DFT results

DFT (r2SCAN) run on rhombohedral SbI3 finished: formation enthalpy = -0.39 eV atom⁻¹; vs observed: formation enthalpy -100.4 kJ/mol (298 K)
DFT-PBEsol run on CsGeB3O7 [Pna21] finished: formation enthalpy = -2.30 eV atom⁻¹
DFT-PBE run on ZnB12O14(OH)10 [P21/c] finished: formation enthalpy = -1.94 eV atom⁻¹
hybrid DFT (HSE06) run on α-ThC2 [C2/c] finished: formation enthalpy = -0.30 eV atom⁻¹; vs observed: formation enthalpy -122.2 kJ/mol (monoclinic, 298 K)
r²SCAN0 run on berthierite (FeSb2S4) [Pnma] finished: formation enthalpy = -0.50 eV atom⁻¹; vs observed: formation enthalpy -256.2 kJ/mol (298.15 K, critical compilation of equilibrium and calorimetric data)
HSE06+D3 run on Fe3Si [Fm-3m] finished: formation enthalpy = -0.18 eV atom⁻¹; vs observed: formation enthalpy -103.2 kJ/mol (298 K, calorimetry by Sommer)
PBE+D3 run on 1T-PtS2 finished: formation enthalpy = -0.39 eV atom⁻¹; vs observed: formation enthalpy -108.8 kJ/mol
r²SCAN+D4 run on NaGe3P3 [Pmc21] finished: formation enthalpy = -0.21 eV atom⁻¹